Calculated properties

Ba1 Cl6 Zn2 (space group P3̄1m) | r2SCAN+rVV10 | net magnetic moment: 0.00 μB per atom
Cl2 F2 Hf1 (space group I4/mmm) | HSE06 | calculated least direct gap: 4.68 eV
heavily phosphorus-doped surface layer (4×10²⁰ cm⁻³, initially 40 nm deep) in silicon with 2×10¹⁸ cm⁻³ background boron after 0.001 s of diffusion at 1200 °C | r2SCAN solubility by mass action in a pair-diffusion simulation | active dopant at the surface: 27.6 10¹⁹ cm⁻³
Si(001) + 1 Ga + 3 H (structure 367895) | Our DFT code (PBEsol) | energy from the start: 0.17 eV
N1 Nb1 O2 Sr1 (310) surface (space group Ima2) | band alignment in G0W0 (on r2SCAN's bands) | ionisation energy by G0W0 at the most stable face: 6.10 eV | electron affinity by G0W0: 3.31 eV
Al₂₆Ga₁₉In₃N₄₈ containing tin as an impurity | HSE (32% exact exchange) with Kumagai-Oba charge correction | (+/−) depth: 0.119 eV | correlation energy U: -0.158 eV | optical ionisation energy: 1.81 eV
Al1 O4 Sb1 (space group R32) | HSE06 | calculated band gap: 3.72 eV
YRhZn (space group Pnma), (102) surface | r2SCAN+rVV10 | work function: 3.54 eV
YOs2Si2 (space group I4/mmm) | r2SCAN+rVV10 | formation energy: -0.77 eV per atom
Ca3PI3 (space group Pm-3m) | r2SCAN+rVV10 | volume: 33.1 Å³ per atom [observed: Ca3PI3 (I4132): volume = 33.35 Å³/atom (diffraction)]
CsBe2AlS4 (space group Ima2), (100) surface | r2SCAN+rVV10 | ionization potential: 3.73 eV
I1 N1 Th1 (space group P4/nmm) | DD-r2SCANH with spin-orbit coupling | excess of the least direct gap over the band gap by DD-r2SCANH: 0.00 eV
CuBr-IV (001) surface | HSE06, with the vacuum from r2SCAN+rVV10 | ionisation energy by HSE06: 6.17 eV | electron affinity by HSE06: 3.63 eV
Er1 Ru1 Si1 (001) surface (space group P4/nmm) | RPBE (remark: on (001), nearest to Si) | barrier to splitting adsorbed N2 in RPBE: 0.77 eV | transition-state energy for splitting N2 in RPBE: 0.44 eV | energy of N2's fragments side by side in RPBE: -1.83 eV
TiCuGe2 (space group P4/nmm), (112) surface | r²SCAN | adsorption energy of whole NH3 in r2SCAN: -1.22 eV
F12 Hg1 Sb2 (space group R3̄) | r2SCAN+rVV10 | volume: 13.9 Å³ per atom
Ac2ZnGeO6 (space group Fm-3m) | r²SCAN | formation energy: -2.81 eV per atom
0.8-µm-thick AlGaP₂ doped at 1×10¹⁶ cm⁻³ | GGA-PBEsol | energy above the binaries: 4.2 meV per atom
Cs5 H3 Mo4 O16 (space group P1) | r²SCAN | calculated band gap: 4.51 eV
O3 Sb1 Tl3 (space group P3̄) | r2SCAN+rVV10 | formation energy: -0.90 eV per atom
K3FeO4 (space group Fmm2) | r2SCAN+U | volume: 17.1 Å³ per atom [observed: K3FeO4 (Pnma): volume = 17.15 Å³/atom (diffraction)]
Ni1 O3 Pb1 (space group R3c) | r2SCAN+U | density: 8.81 g/cm³ | energy above competing phases: -19 meV/atom
B1 C1 N1 Tm2 (space group I4mm) | r²SCAN | density: 9.60 g/cm³ | states at Fermi level: 0.198 per eV per atom
Cu3Au-type ScPt₃ | GGA-PBE | density: 16.29 g/cm³ | energy above competing phases: -328 meV/atom | cohesive energy: 6.23 eV/atom | states at Fermi level: 0.79 per eV per atom
F/Ge₁Si₁/H (strain ε = −1%, hole density p_2D = 15×10¹² cm⁻²) | VASP (PBE, rigid bands) | Stark shift of the gap: 73 meV
Bi1 I1 O6 (space group P312) | HSE06 | calculated band gap: 2.62 eV
As1 In1 Ni1 O6 (space group P4₂nm) | HSE06 | calculated least direct gap: 1.48 eV
CsScF3 (space group R-3m) | r2SCAN+rVV10 | net magnetic moment: 0.00 μB per atom
Mg1 Nb2 O9 Sr3 (space group P3̄c1) | r²SCAN | density: 5.34 g/cm³ | energy above competing phases: -46 meV/atom | cohesive energy: 6.25 eV/atom [observed: Mg1 Nb2 O9 Sr3 (hexagonal perovskite, P-3m1): density = 5.378 g/cm³ (ceramic, X-ray density)]
Ba3 In1 N1 (space group Pm3̄m), ISPIN = 1 | r2SCAN+rVV10 | density: 5.26 g/cm³ | cohesive energy: 3.36 eV/atom | states at Fermi level: 1.323 per eV per atom
Cu1 Ga5 Se8 (001) surface (space group P4̄2m) | the study of adsorption in HSE06 (starting from r2SCAN+rVV10's structures) | adsorption energy of CO by HSE06: -0.55 eV
Cu1 K1 S4 Y2 (130) surface (space group Cmcm) | r2SCAN+rVV10 | surface energy: 0.63 J/m²